Compound & Symmetry & System & measured & Functional & Cell volume per atom [A^3/atom] \\
\hline
ZrMoS5 & I4mm & - & - & GFN1-xTB (tight binding) & 34 \\
InSc2Al3N6 & Amm2 & - & - & GGA-PBEsol & 10 \\
Sn2GeTe3 & P-3m1 & - & - & PET-OMat-S (machine-learned potential) & 31 \\
15R-SiC & R3m & - & SiC (P3m1): volume 10.34 Å³/atom (diffraction) & GGA-PBE & 10 \\
Fe2CoCu & Pmmm & - & - & GGA-PBEsol & 11 \\
Zn2As3I & C2/c & +1.5% strain applied along the [010] axis & - & PBE+D3 & 24 \\
Cu2InGaS4 & I-4 & - & - & PBE+D3(BJ) & 20 \\
ReMoO6 & Cmmm & -0.75% biaxial strain parallel to (100) & - & GGA-PBE & 15 \\
Si4Ge2CSn & P3m1 & P3m1 order with 8% unlike pairs & - & GGA-PBE & 20 \\
TaNbRu2 & P4/mmm & +0.75% biaxial strain parallel to (001) & - & GGA-PBEsol & 16 \\
TiSiO4 & P21/c & - & - & GGA-PBE & 9 \\
MoReS3Se & Pmm2 & - & - & rev-vdW-DF2 & 18 \\
NaLiTaNbO6 & C2 & -0.5% strain applied along the [001] axis & - & GGA-PBE & 13 \\
Fe3GaB & Pm-3m & spins ferromagnetic & - & PW91 & 11 \\
Fe5CrO8 & P2/m & - & - & PBE+U & 11 \\
In3GaP4 & P-43m & - & - & PBEsol+D3(BJ) & 24 \\
α-AgF2 & - & - & volume 13.80 Å³/atom (diffraction) & rev-vdW-DF2 & 14 \\
Mg5ZnO6 & P31m & - & - & MACE-MPA-0+D3(BJ) (machine-learned potential) & 12 \\
YSc4N5 & I4/m & - & - & optB88-vdW & 12 \\
SnZr3Ge4 & P3m1 & - & - & PET-MAD-S 1.6 (machine-learned potential) & 27 \\
AlTi2VO8 & I-4 & - & - & PET-MAD-S 1.6 (machine-learned potential) & 9 \\
SnSeN2S & I-4m2 & +1% strain applied along the [110] axis & - & WC & 16 \\
Sn2SSe & Pmn21 & -1% biaxial strain parallel to (010) & - & DFT-LDA & 24 \\
SiGe & P63/mmc & - & - & GGA-PBEsol & 18 \\
NaMnBi & P4/nmm & -1.5% biaxial strain parallel to (110) & - & PET-OMat-S (machine-learned potential) & 27 \\
Pt3Fe & Cmmm & +4.5% biaxial strain parallel to (001) & unstrained Pt3Fe (Pm-3m): volume 14.42 Å³/atom (diffraction) & PET-OMat-S (machine-learned potential) & 16 \\
SnZnO2 & R3m & - & - & MACE-MPA-0 (machine-learned potential) & 16 \\
Ge5Si3 & P3m1 & - & - & PET-OMat-S (machine-learned potential) & 22 \\
Ba2HgFeS4 & P4/mmm & +1% biaxial strain parallel to (110) & - & SevenNet-l3i5 (machine-learned potential) & 30 \\
GaAl3O6 & R3 & -2.4% biaxial strain parallel to (0001) & - & GGA-PBE & 9 \\
β′-TaRu & - & - & volume 15.37 Å³/atom (diffraction) & MACE-MPA-0 (machine-learned potential) & 16 \\
La2Al3Pb & Pmm2 & - & - & DFT-LDA & 25 \\